BiLiTl2Cl6 in P4/mmm (on the lattice of Cs2LiBiCl6) was studied in PET-OMat-S (machine-learned potential) (remark: without LO-TO splitting), where its highest-frequency Γ mode without LO–TO splitting equals 229 1/cm.

La2ScAlO6 in Pm was studied in PET-OMat-S (machine-learned potential) (remark: without LO-TO splitting), where its highest-frequency Γ mode without LO–TO splitting equals 699 1/cm.

zinc-blende GaAs in F-43m (+2% biaxial strain in the (001) plane, other dimensions held) was studied in DFT (PBE) (remark: without LO-TO splitting), where its highest-frequency Γ mode without LO–TO splitting equals 244 1/cm. Measurements on unstrained GaAs (F-43m) find a highest zone-centre phonon of 268.2 cm⁻¹ (far-infrared ellipsometry).

Within PET-MAD-S 1.6 (machine-learned potential), AlSc5N6 in P31m (remark: without LO-TO splitting) is found to have a highest-frequency Γ mode without LO–TO splitting of 659 1/cm.

VMoSi2 in Pmmm was studied in DFT (PBE) (remark: without LO-TO splitting), where its highest-frequency Γ mode without LO–TO splitting equals 406 1/cm.

A sheet of NbS2 was studied in MACE-MPA-0 (machine-learned potential) (remark: without LO-TO splitting), where its highest-frequency Γ mode without LO–TO splitting equals 351 1/cm.

CdTe (-1% biaxial strain in the (110) plane) was studied in DFT (PBEsol) (remark: without LO-TO splitting), where its highest-frequency Γ mode without LO–TO splitting equals 145 1/cm. Experiment gives unstrained CdTe (F-43m) a highest zone-centre phonon of 141 cm⁻¹ (Raman scattering).

Within PBE+D3(BJ), Zn2PBr in R3m (remark: without LO-TO splitting) is found to have a highest-frequency Γ mode without LO–TO splitting of 355 1/cm.

Within DFT (PBEsol), ScLaO3 in P3m1 (remark: without LO-TO splitting) is found to have a highest-frequency Γ mode without LO–TO splitting of 577 1/cm.

Within r²SCAN+D4+SOC, a sheet of InTe (remark: without LO-TO splitting) is found to have a highest-frequency Γ mode without LO–TO splitting of 206 1/cm.

Within DFT (PBEsol), chalcopyrite MgSiSb2 (remark: without LO-TO splitting) is found to have a highest-frequency Γ mode without LO–TO splitting of 337 1/cm.

Within DFT (PBE), HfSiO4 in Cmmm (-1.2% biaxial strain in the (100) plane) (remark: without LO-TO splitting) is found to have a highest-frequency Γ mode without LO–TO splitting of 854 1/cm. In experiments on unstrained HfSiO4 (I41/amd), the highest zone-centre phonon is 1018 cm⁻¹ (Raman spectroscopy).